Computed values

With r2SCAN, we obtain for SrTa₂O₆ [C2/m, No. 12] a cell volume per atom of 15 Å^3/atom. In the lab, SrTa2O6 (Pnma) shows a volume of 13.12 Å³/atom (diffraction).
Calculations on BaNiO₂ [Cmcm, No. 63] (+2.4% equibiaxial strain in (100)) with rigid-ion Morse (force field) (remark: doubtful: it relaxed to a cell whose proportions differ from the given one's by over 8%) yield a cell volume per atom of 18 Å^3/atom. When unstrained BaNiO2 (Cmcm) is measured, the volume is 15.58 Å³/atom (diffraction).